First-principles data

Task: estimate the revPBE result for Pb2SSe (C2/m) (remark: doubtful).
Answer: conduction-band effective mass 0.16 m₀

Q: What does PBEsol give for tetragonal Rb2ClBr (P4/mmm)?
A: The V/N is 31.8 A^3/atom.

Task: estimate the HSE06@PBE result for triclinic SiO2 (silica) (P1) (ε_biax = +1% in the (001) plane).
Answer: computed band-gap energy 7.46 eV
Experiment gives unstrained SiO2 (quartz, P3121) a band gap of 9.0 eV (approximate).

Q: What does PBEsol give for trigonal MgHgS2 (P3m1)?
A: The direction-averaged hole mass mh (harmonic mean) is 0.300 m₀, the Voigt–Reuss–Hill shear modulus is 16.12 GPa, the Hill-averaged Young's modulus is 44.29 GPa, the C11 is 82.80 GPa and the C12 is 51.69 GPa.

Task: estimate the PET-OMAD-S+D3(BJ) (machine-learned potential) result for InGa3Se4 (P3m1).
Answer: C44 15.27 GPa

Task: estimate the vdW-DF-C09 result for AuCu3-type In3Sc.
Answer: V/N 22.3 A^3/atom
In the lab, it shows a volume of 22.18 Å³/atom (diffraction).

Task: estimate the CHGNet 0.3.0 (machine-learned potential) result for tetragonal Al3CuCo (I4mm) (ε_biax = -2% in the (001) plane).
Answer: energy relative to the unstrained structure 2.945 meV/atom and mean biaxial stress (tension positive) -1.917 GPa

Q: What does PBEsol give for cubic PbMgLi2 (Fm-3m)?
A: The lowest zone-center optical phonon frequency (negative if imaginary) is 132.1 cm^-1.

Task: estimate the LDA result for monoclinic MnBiS3 (C2/m) (ε_biax = +2.25% in the (010) plane).
Answer: conduction-band effective mass 0.52 m₀

Task: estimate the LDA result for K4ZnHgCl8 (Pm).
Answer: computed band-gap energy 2.94 eV

Q: What does PBE give for MnCoPt3Pd3 (P-4m2) (on the lattice of MnCoPt3Ni3)?
A: The magnetic moment per atom is 0.89 Bohr magnetons per atom.

Task: estimate the rigid-ion Morse (force field) result for wurtzite magnesium oxide (+3.38% [1-100]/[11-20] shear strain) (remark: without LO-TO splitting).
Answer: maximum zone-center phonon frequency (no LO-TO splitting) 611 cm^-1
Experiment gives unstrained MgO (rocksalt, Fm-3m) a highest zone-centre phonon of 396 cm⁻¹ (single crystal, 300 K, infrared spectroscopic ellipsometry).

Q: What does PBEsol give for Ga5P2As3 (R3m)?
A: The a-axis lattice constant is 3.938 Å, the cell length c is 48.24 Å, the crystal density is 4.885 g/cm3 and the average nearest-neighbor distance ⟨dNN⟩ is 2.391 Å.

Task: estimate the PBEsol result for tetragonal Pb2TeS (P4/mmm) (+3.6% [110]/[001] shear strain).
Answer: energy relative to the unstrained structure 1.754 meV/atom and shear stress 0.553 GPa

Q: What does MACE-MPA-0 (machine-learned potential) give for cubic Mn2ZnSe4 (Fd-3m)?
A: The V/N is 21.8 A^3/atom.

Task: estimate the PET-OMAD-S (machine-learned potential) result for a sheet of GeSb2Te4 (-1% uniaxial strain in its plane, at right angles to a shortest lattice vector).
Answer: energy relative to the unstrained structure 0.332 meV/atom and uniaxial stress as force per unit width (positive for tension) -0.496 N/m

Task: estimate the PBE+D3(BJ) result for Sn4S7Se (P3m1) (+4.5% uniaxial strain along [0001]).
Answer: mean strain normal to the load axis -0.271 %

Task: estimate the PBE+U result for orthorhombic NiSrBO4 (Ccc2).
Answer: maximum local spin moment 2.060 Bohr magnetons

Q: What does LDA give for orthorhombic SnGeO2 (Aem2)?
A: The direction-averaged hole mass mh (harmonic mean) is 1.079 m₀.

Task: estimate the r²SCAN result for Pr2NiTiO6 (Fm-3m) (at 8 GPa).
Answer: DOS at the Fermi level 1.895 states/eV per atom, DOS spin polarization near EF 100 % and maximum local spin moment 2.031 Bohr magnetons

Q: What does rev-vdW-DF2 give for Nb2RuAg (P4/mmm) (on the lattice of Nb2RuCu)?
A: The computed band-gap energy is 0.00 eV.

Task: estimate the PBEsol result for orthorhombic BaH2 (barium hydride) (Pnma).
Answer: enthalpy of formation -0.54 eV atom⁻¹
In experiments on it, the formation enthalpy is -177 kJ/mol, or -0.6115 eV/atom (298 K).

Q: What does PBE+D3(BJ) give for trigonal Ga3InTe4 (P3m1) (ε_biax = +1% in the (0001) plane)?
A: The a-axis lattice constant is 4.175 Å, the cell length c is 16.66 Å, the crystal density is 5.510 g/cm3, the average nearest-neighbor distance ⟨dNN⟩ is 2.634 Å, the shortest Te nearest-neighbour distance is 2.707 Å and the largest Te–ligand distance in the first coordination shell is 2.820 Å.

Task: estimate the PBEsol result for cubic PbTiBa2O6 (Fm-3m) (ε_biax = -1.2% in the (001) plane).
Answer: V/N 13.8 A^3/atom

Q: What does rVV10 give for rhombohedral MgPbSeTe (R3m)?
A: The V/N is 33.5 A^3/atom.

Q: What does PBEsol give for rhombohedral InAl2GaO6 (R3) (+1.5% [1-100]/[0001] shear strain) (remark: doubtful)?
A: The direction-averaged hole mass mh (harmonic mean) is 1.812 m₀.

Task: estimate the HSE03 result for BaAl2HfO6 (R32) (on the lattice of BaAl2TiO6).
Answer: computed lowest direct band-gap energy E_dir 4.482 eV

Task: estimate the PBEsol result for monoclinic ZnMgO2 (Cm) (ε_biax = +1.5% in the (001) plane).
Answer: largest O–ligand distance in the first coordination shell 2.004 Å and strain along the (001) plane normal -1.663 %

Q: What does LDA give for hexagonal MoWSe4 (P-6m2)?
A: The V/N is 19.4 A^3/atom.

Task: estimate the PBE result for HfC (Fm-3m) (on the lattice of TiC).
Answer: electronic density of states near the Fermi level (within about 0.2 eV) 0.126 states/eV per atom, Voigt–Reuss–Hill shear modulus 281.9 GPa, Hill-averaged Young's modulus 715.4 GPa, C11 1115 GPa, C12 215.8 GPa and C44 204.3 GPa
When unstrained HfC (rock salt, Fm-3m) is measured, the shear modulus is 179 GPa and the Young's modulus is 424 GPa.

Q: What does rigid-ion Morse (force field) give for orthorhombic Sn2GeSiO8 (Cmmm) (ε_biax = +4.5% in the (001) plane)?
A: The V/N is 11.0 A^3/atom.

Task: estimate the SCAN result for orthorhombic Ga4PSb3 (Pmm2) (remark: doubtful: the gap is so narrow that the bands may be crossed or inverted).
Answer: computed band-gap energy 0.05 eV